First-principles data

We ran PBEsol on the (001) face of SrY2F8 [C2] (15.4 Å film) and found that its IP is 8.01 eV.
We ran WC on a film, in (100) orientation, of ZrIn3 (about 11 Å thick, with Pb for the outermost In) and found that its density of states within about 0.2 eV of the Fermi energy is 0.515 states/eV per atom.
We ran HSE06 on the (11-20) face of YInSnBr6 [P312] (3.7 Å film) and found that its IP is 6.52 eV.
We ran vdW-DF2 on Fr4ZrTe4 [Fmm2] and found that its theoretical energy band gap is 1.93 eV.
When an Os-on-Fe substitution (next to 8 Fe) in D03 Fe3Ga (1 in 24) is calculated with BLYP, the density of states within about 0.4 eV of the Fermi energy is 1.060 states/eV per atom, the electron spin polarization in an energy window around EF is -33.24 %, the total magnetic moment per cell is 47.92 Bohr magnetons and the largest on-site spin moment is 2.417 Bohr magnetons.
When the (11-20) face of Rb2NaMnH6 [P-3m1] (5.9 Å film) is calculated with HSE06, the slab thickness between the outermost nuclei is 4.794 Å and the smallest interatomic separation is 1.654 Å.
When a neutral Ti vacancy (next to 2 Ga, 8 Ti and 2 Zn) in Ti6ZnGa [P4/mmm] (32-atom cell, from the pure elements) is calculated with HSE06 (remark: doubtful: it includes the strain energy of another functional's geometry), the E_form is 2.08 eV.
When CdZn3Se4 [I-42m] is calculated with HSE06, the theoretical energy band gap is 2.06 eV. As measured, CdZn3Se4 (alloy, F-43m) has a band gap of 2.46 eV (film, 15 K, photoluminescence).
We ran PBEsol on a (110) film of CuAu5Sn4 (about 12 Å thick, with In for the outermost Sn) and found that its work function Φ is 4.42 eV.
When an As-on-Si substitution in Ti6Ge2Si [P31m] (1 in 6) is calculated with HSE06, the ΔE_sub is -0.75 eV.
When Hg3TeSe2 [Pm] is calculated with Stillinger-Weber (force field), the polycrystalline shear wave velocity is 1.431 km s⁻¹ and the Debye temperature from elastic constants is 154.1 K.
When the (10-11) face of Pt4Ag [R-3m] (4.8 Å film) is calculated with r²SCAN+D3(BJ)-ATM (remark: doubtful: it includes the strain energy of another functional's geometry), the surface energy per unit area is 1.99 J m⁻².
When the (110) surface of Pd2InAl [P4/mmm] (17.3 Å film) is calculated with MVS, the density of states within about 0.2 eV of the Fermi energy is 0.322 states/eV per atom.
We ran HSEsol on the (110) face of Mg2NF [I41/amd] (4.4 Å film) and found that its IP is 4.80 eV.
When Sn4P5N3 [R3] is calculated with WC, the density of states within about 0.4 eV of the Fermi energy is 0.251 states/eV per atom.
When a 2D slab of Sb2SSeTe [C2/m] (2 layers) is calculated with HISS, the theoretical energy band gap is 0.70 eV.
When a neutral Sn vacancy in ScCuSnS3 [Cmc21] (36-atom cell) is calculated with HSE06, the theoretical widest band gap in the vicinity of the Fermi level is 2.003 eV and the theoretical HOMO-LUMO energy gap ΔEHL is 0.000 eV.
We ran HSE06 on the (100) face of KHS [Cmcm] (4.6 Å film) and found that its theoretical smallest direct gap is 4.283 eV.
When a neutral Cu antisite on the In site in GdCu4In [F-43m] (24-atom cell) is calculated with HSE12s, the theoretical HOMO-LUMO energy gap ΔEHL is 0.000 eV.
We ran MACE-MPA-0 (machine-learned potential) on Zr4InGeN2 [P-6m2] and found that its enthalpy of formation is -1.13 eV per atom.
We ran PBEsol on SnGe [P63mc] and found that its enthalpy of formation is 0.04 eV per atom.
We ran PET-OMAD-S (machine-learned potential) on an In-on-Sb substitution in anti-Th3P4-type Y4Sb3 (1 in 12) and found that its ΔE_sub is 1.34 eV.
We ran HSE12s on the (001) face of Ir2RhAl8 [Immm] (11.4 Å film) and found that its theoretical energy band gap is 0.00 eV.
When Zr6PtGe2 [P31m] is calculated with PBEsol, the density of states within about 0.4 eV of the Fermi energy is 0.959 states/eV per atom.
We ran r²SCAN-L on Sc3AgZn8 [P3m1] and found that its theoretical energy band gap is 0.00 eV.
When the (001) face of Sc2Ti2Sn2N [I4/mmm] (7.4 Å film) is calculated with LDA (remark: doubtful: it includes the strain energy of another functional's geometry), the surface energy per unit area is 0.82 J m⁻².
We ran EV93 on La3Cu8Zn [P3m1] and found that its density of states within about 0.4 eV of the Fermi energy is 0.591 states/eV per atom.
We ran r2SCAN on clinopyroxene CoGeO3 and found that its cell parameter a is 9.678 Å, its lattice constant b is 9.022 Å and its unit-cell parameter c is 5.144 Å. When CoGeO3 (C2/c) is measured, a = 9.662, b = 8.993, c = 5.17 Å (monoclinic pyroxene, 300 K, powder XRD, on the paper's own axes).
When Ti3Ni2Zn [P4/mmm] is calculated with PET-OMat-S (machine-learned potential), the V/N is 14.2 Å³ per atom.
When the (110) face of MgZnS2 [I-42d] (9.8 Å film) is calculated with r2SCAN, the IP is 6.48 eV.
When a Li-on-Ga substitution in Zr4GaSi [I422] (1 in 4) is calculated with PBEsol, the ΔE_sub is 2.53 eV.
We ran r2SCAN on Mg substituting for Ag in Sc4Ag2CuAl [R-3m] (1 in 8) and found that its density of states within about 0.4 eV of the Fermi energy is 0.754 states/eV per atom.